Experimentally, GeO2 (rutile, P42/mnm) has a band gap of 4.68 eV (10 K, optical absorption). fluorite-type GeO2 was studied in HSE12, where its calculated Eg^dir equals 3.591 eV.
Within PET-OMAD-S (machine-learned potential), hexagonal Al1 C1 Li1 (space group P63/mmc) is found to have a V/N of 12 Å³/atom.
tetragonal Be4 S5 Zn1 (space group I-4m2) was studied in HSE06, where its E_f equals -1.1 eV per atom.
Within HSE06, rhombohedral K1 Sc1 Te2 (space group R-3m) is found to have a V/N of 33 Å³/atom.
C16H10O4S10 (space group P-1) (at 2 GPa) was studied in rVV10 (remark: doubtful: the cell isn't fully relaxed; without LO-TO splitting), where its highest optical phonon frequency at Γ equals 3116 cm-1.
Within PBEsol, ZrRu2Si3 (space group I4/mmm) is found to have an electronic density of states near the Fermi level (within about 0.4 eV) of 0.716 states/eV per atom.
K2MoOCl5 (space group I4mm) (-1% uniaxial strain along [100]) was studied in r2SCAN, where its total magnetic moment per atom equals 0.1 Bohr magnetons per atom.
Experiment gives C20H10N2 (P-1) a volume of 10.24 Å³/atom (100 K, diffraction). Within rVV10, triclinic C20H10N2 (space group P-1) is found to have a V/N of 10 Å³/atom.
tetragonal Ca1 Ni2 Sb2 (space group I4/mmm) was studied in r2SCAN, where its V/N equals 20 Å³/atom.
Within MACE-MPA-0 (machine-learned potential), PdNi2Si6 (space group I4/mmm) is found to have a V/N of 14 Å³/atom.
Within HSE06, triclinic Al1 Au4 Ga3 O8 (space group P1) is found to have a calculated Eg^dir of 1.047 eV.
Within MACE-MPA-0 (machine-learned potential), rhombohedral B2 Ga2 In1 Sb5 (space group R3m) is found to have a lowest Γ-point phonon frequency excluding acoustic modes (imaginary reported as negative) of 30.43 cm-1.
Within HSE06+D3, Li2TiI6 (space group P-31m) is found to have a theoretical density of 4.540 g/cc, a mean distance to the closest neighbouring atom of 2.784 Å, a cell parameter a of 7.098 Å, a unit-cell edge length c of 6.901 Å and an average nearest-neighbor distance at the 3-coordinate I site of 2.864 Å.
orthorhombic Li1 O3 (space group Imm2) was studied in PBEsol+D3, where its electronic density of states near the Fermi level (within about 0.2 eV) equals 0.190 states/eV per atom and its mean Fermi velocity ⟨vF⟩ equals 3.519 10⁵ m/s.
Co3AgPd2Sb6 (space group R-3) was studied in PET-OMat-S (machine-learned potential), where its V/N equals 19 Å³/atom.
Within SevenNet-0 (machine-learned potential), Co3Cd2 (space group P4/mmm) (remark: doubtful: it relaxed to a cell whose proportions differ from the given one's by over 8%) is found to have an E_f of 0.3 eV per atom.
Experimentally, Pb1 Se1 (phase not stated) has a band gap of 0.27 eV (300 K, direct, at L point). Within LMBJ, tetragonal Pb1 Se1 (space group I4/mmm) is found to have a calculated band gap Eg of 0.9 eV.
Within HSE06, a sheet of Se3 Sn4 Te1 (both in-plane lattice constants changed by +1.5%) is found to have a calculated Eg^dir of 1.586 eV and an orientationally averaged effective hole mass (harmonic average) of 0.234 mₑ.
Ag2ZnGeSe3Te (space group Amm2) was studied in mTASK, where its electronic density of states near the Fermi level (within about 0.4 eV) equals 0.185 states/eV per atom.
trigonal C4 Mo1 Si1 W2 (space group P3m1) (P3m1-ordered, unlike-pair fraction 30%) was studied in OFR2 (remark: doubtful: it includes the strain energy of another functional's geometry), where its total energy minus that of the P3m1 configuration in which 20% of pairs are unlike equals 0.267 meV atom⁻¹.
Within MACE-MPA-0 (machine-learned potential), rhombohedral Hf1 Mg1 O3 (space group R-3) is found to have a V/N of 12 Å³/atom.
orthorhombic Ag2 Rb2 Se4 Zr1 (space group C222) (4 GPa) was studied in r2SCAN, where its orientationally averaged effective hole mass (harmonic average) equals 0.853 mₑ and its median of the energy distribution of optical transitions equals 5.337 eV.
Within vdW-DF-cx, ZrIr2Pd (space group P4/mmm) is found to have a Debye temperature from elastic wave velocities of 389.3 K.
monoclinic Cd6 S1 Se2 Te3 (space group Pm) was studied in PBEsol, where its me* equals 0.05 mₑ.